Cs4OCl2 (space group C2/m) by r²SCAN+rVV10 → formation energy -1.83 eV per atom
Na4SnSb3 (space group Pmm2) by DFT (PBE) → formation energy -0.30 eV per atom
TeO2 (space group P-421m) by DFT (PBEsol) → formation energy -1.04 eV per atom; vs experimental value: TeO2 (P41212): formation enthalpy = -322.6 kJ/mol, or -1.115 eV/atom (298 K)
TaO2(ClO2) (space group P21) by DFT (PBE) → calculated least direct gap 2.58 eV
YScTeSe (space group R3m) by r2SCAN meta-GGA → density 5.71 g/cm³, energy above competing phases 54 meV/atom, cohesive energy 4.90 eV/atom, states at Fermi level 0.46 per eV per atom
AcAgPo2 (space group P21/c), temperature: 300 by Boltzmann equation in PET-MAD, on a structure that the potential relaxed and DFT didn't → mean lattice thermal conductivity at 300 K by the Boltzmann equation in a learned potential 0.56 W/(m K), lattice thermal conductivity in its best direction at 300 K by the Boltzmann equation in a learned potential 0.70 W/(m K), lattice thermal conductivity in its worst direction at 300 K by the Boltzmann equation in a learned potential 0.46 W/(m K), ratio of the best direction's lattice thermal conductivity to the worst's at 300 K by the Boltzmann equation in a learned potential 1.53, mean lattice thermal conductivity with one isotope of each element at 300 K by the Boltzmann equation in a learned potential 0.56 W/(m K), mean width of the phonons, as a share of their frequency, at 300 K by the Boltzmann equation in a learned potential 4.0 %
rock-salt BaTe (space group Fm-3m) by r2SCAN meta-GGA → hole mass in the heaviest direction 0.661 mₑ, holes' distance to the next band at their edge 0.00 eV
NaNbO2 (space group P-6m2) by HSE06 hybrid DFT → volume 10.9 Å³ per atom; vs experimental value: NaNbO2 (P63/mmc): volume = 11.01 Å³/atom (diffraction)